compound  space group  experimental value  functional  mean atomic volume [Å³ per atom]
open-framework Si (Si24)  Cmcm  Si (Fd-3m): volume 20.02 Å³/atom (diffraction)  r2SCAN  21.7